## Pb2(C2O4)Br2 (#12)
r²SCAN+rVV10 results
calculated smallest direct gap: 3.06 eV
bandgap calculated with spin–orbit coupling (SOC): 2.83 eV

## CeAg2Se3 (#11)
r²SCAN+rVV10 results
occupied Se 4p band center relative to the valence band maximum: -2.59 eV

## CaPdAu6 (P4/mmm)
r²SCAN results
absorption cross section per unit volume of a small sphere in water from 400 to 700 nm: 26 μm²/μm³
absorption cross section per unit volume of a small sphere in water from 700 to 1350 nm: 4.4 μm²/μm³

## CuGaHfSe3 (#63)
r²SCAN shifted to the HSE06 gap results
refractive index n_a at 589 nm: 3.81
refractive index along the b axis at 589 nm: 3.60
index of refraction along c at a wavelength of 589 nm: 4.09

## KLiPaSe3 (#63)
r²SCAN+rVV10 results
E_hull: 0.0 meV atom⁻¹
cohesive energy E_c: 4.53 eV per atom
D_calc: 5.20 g/cc
heat of formation with spin-orbit effects included: -1.607 eV per atom

## C16H12F2N2O (#2)
r²SCAN+SOC results
spin splitting of the valence band: 0.00 meV
spin-splitting coefficient α_VB: 0.00 eV Å
conduction-electron spin splitting: 0.00 meV
coefficient α of the linear-in-k spin splitting in the conduction band: 0.00 eV Å

## SrAgGa3 (I4mm)
r²SCAN results
electric field gradient V_zz at Sr: 3.09 ×10²¹ V/m²
EFG asymmetry parameter η at the Sr site: 0.00
Sr NQCC (absolute value): 22.8 MHz
highest nuclear quadrupole resonance frequency of strontium: 3.80 MHz
electric field gradient V_zz at Ag: -4.12 ×10²¹ V/m²
EFG asymmetry parameter η at the Ag site: 0.00

## Cs2RbAs2 (#15)
r²SCAN+rVV10 results
net spin moment: 0.20 μB/atom

## C4H6O2S4 (#2)
r²SCAN+rVV10 results
electron effective mass m_n* (density of states): 4.4 m_e
conduction band effective density of states N_c at 300 K: 2.3e+20 cm⁻³
energy distance from the lowest conduction band to the next: 0.03 eV
effective mass of holes: 2.9 m_e
DOS effective mass m*_DOS (holes): 4.0 m_e
N_v at 300 K: 2e+20 cm⁻³

## Rb2Ag4S3 (#12)
r²SCAN results
cell volume per atom: 24.3 Å^3/atom

## Ti2Ru3As2 (#160)
r²SCAN shifted to the HSE06 gap results
refractive index in the long-wavelength limit: 4.90
electronic dielectric constant: 24.0
optical constant n at 589 nm: 6.56
birefringence in the long-wavelength limit: 0.048
optical birefringence at 589 nm: 0.439
direct optical absorption onset E_onset at 1 μm⁻¹: 1.04 eV

## C20H10Cl2N2O2 (P-1)
r²SCAN+rVV10 results
nitrogen 2p occupation number per atom: 3.4
occupied N 2p band center relative to the valence band maximum: -6.52 eV
chlorine 3p occupation number per atom: 5.0
occupied Cl 3p band center relative to the valence band maximum: -3.82 eV

## K2RhH2F8 (#14)
r²SCAN results
effective hole mass along a direction tilted 2° from the c axis: 26 m_e
hole mass along the b-axis: 29 m_e

## TiMoB2 (#38)
r²SCAN results
nearest-neighbour B–B distance: 1.83 Å
d_NN(Mo–B): 2.32 Å
d_NN(Ti–B): 2.33 Å

## Nb2VMn3 (#194)
r²SCAN results
bulk modulus B_0: 134 GPa

## Li3Ag3ZnF8 (R-3m)
r²SCAN results
average volume of lithium atoms by Bader partitioning: 2.9 Å³
average volume of silver atoms by Bader partitioning: 17.5 Å³
average volume of zinc atoms by Bader partitioning: 8.1 Å³
average volume of fluorine atoms by Bader partitioning: 13.2 Å³

## La6SnSb5 (#12)
r²SCAN+rVV10 results
heat of formation: -1.37 eV per atom

## VNiAl (#63)
r²SCAN results
net spin moment: 0.00 μB/atom

## dibarium ferrite (Ba2Fe2O5) (#74)
HSE results
calculated band gap E_g: 3.17 eV

## Sr3Au5 (Cmcm)
r²SCAN results
elastic stiffness C44: 19.8 GPa
elastic stiffness C55: 23.9 GPa
elastic stiffness C66: 19.7 GPa

## alpha1-chromium(II) pyrophosphate (#15)
r²SCAN+U results
heat of formation: -2.33 eV per atom

## Hf2Rh4Pt2B (#139)
r²SCAN results
total DOS at the Fermi energy calculated with SOC: 0.54 per eV per atom
cohesive energy with SOC: 6.48 eV per atom

## Na3Sc2PuTe6 (#12)
r²SCAN+rVV10 results
E_hull: 7 meV atom⁻¹
cohesive energy E_c: 3.93 eV per atom
D_calc: 5.43 g/cc
heat of formation with spin-orbit effects included: -1.374 eV per atom

## SbO(SO4) (#2)
HSE results
calculated smallest direct gap: 3.19 eV
bandgap calculated with spin–orbit coupling (SOC): 3.08 eV
calculated minimum vertical band gap in the presence of SOC: 3.18 eV

## In2TeSe (I41/amd)
r²SCAN+rVV10 results
heat of formation: -0.46 eV per atom

## Mg2WB6 (#191)
r²SCAN results
calculated band gap E_g: 0.00 eV

## Sc6RhZn3 (#11)
r²SCAN results
d_NN(Sc–Rh): 2.67 Å
d_NN(Sc–Zn): 2.75 Å

## Rb4Tc6S13 (#15)
r²SCAN+SOC results
spin splitting of the valence band: 0.00 meV
spin-splitting coefficient α_VB: 0.00 eV Å
conduction-electron spin splitting: 0.00 meV
coefficient α of the linear-in-k spin splitting in the conduction band: 0.00 eV Å

## Tl2TeI6 (P21/c)
r²SCAN+rVV10 results
cell volume per atom: 40.1 Å^3/atom
measured: volume = 40.12 Å³/atom (diffraction)

## YTaCo2 (#123)
r²SCAN results
Y 4d projected DOS at the Fermi level (states/eV per Y atom): 0.45
Ta 5d projected DOS at the Fermi level (states/eV per Ta atom): 0.64
Co 3d projected DOS at the Fermi level (states/eV per Co atom): 0.21

## Li2TiV2O6 (#2)
HSE results
calculated band gap E_g: 2.51 eV

## Mg2Ni2In (#15)
r²SCAN results
worst-axis ρ_0λ: 29.7 ×10⁻¹⁶ Ω m²